{"compound": "Ra2ZrSnO6", "space_group": "Fm-3m, No. 225", "system": "ε_biax = +2% in the (001) plane", "method": "PBEsol", "volume [Å³ per atom]": 15.1}
{"compound": "Nb4InZnC2", "space_group": "P-6m2, No. 187", "method": "SCAN", "volume [Å³ per atom]": 15.0}
{"compound": "Na2LiAlH6", "space_group": "Fm-3m, No. 225", "method": "r²SCAN", "volume [Å³ per atom]": 9.7}
{"compound": "Na2LiSb", "space_group": "Fm-3m, No. 225", "method": "PBEsol", "volume [Å³ per atom]": 24.1}
{"compound": "NbRuIr2", "space_group": "P4/mmm, No. 123", "method": "r²SCAN", "volume [Å³ per atom]": 14.7}
{"compound": "MgSe", "space_group": "Cm, No. 8", "method": "WC", "volume [Å³ per atom]": 26.8}
{"compound": "WNb2Si2", "space_group": "P4/mbm, No. 127", "method": "HISS", "volume [Å³ per atom]": 15.0}
{"compound": "Ba2MnTeO6", "space_group": "Fm-3m, No. 225", "method": "HSEsol", "remark": "not the ground state", "volume [Å³ per atom]": 13.5, "measured": "volume 13.84 Å³/atom (100 K, diffraction)"}
{"compound": "MnGe4S2Se3", "space_group": "R3m, No. 160", "method": "HSE06", "remark": "not the ground state", "volume [Å³ per atom]": 21.6}
{"compound": "AgP3O6", "space_group": "P2/m, No. 10", "method": "MS-B86bl", "volume [Å³ per atom]": 15.2}
{"compound": "Ba2HFI2", "space_group": "P-4m2", "method": "PBEsol", "volume [Å³ per atom]": 27.5}
{"compound": "InAlPAs", "space_group": "Pmm2, No. 25", "system": "ε_biax = -3.6% in the (010) plane", "method": "PBEsol", "volume [Å³ per atom]": 22.9}
{"compound": "Zr3NbPd4Ga4", "space_group": "Cm, No. 8", "method": "PET-OMat-S (machine-learned potential)", "volume [Å³ per atom]": 17.0}
{"compound": "Sr2Ag", "space_group": "Pnnm, No. 58", "method": "LDA", "volume [Å³ per atom]": 39.5}
{"compound": "SrCaNI", "space_group": "P-3m1, No. 164", "system": "ε_biax = -1% in the (0001) plane", "method": "vdW-DF-cx", "volume [Å³ per atom]": 23.8}
{"compound": "TiIr2In", "space_group": "P4/mmm", "method": "TPSS", "volume [Å³ per atom]": 15.8}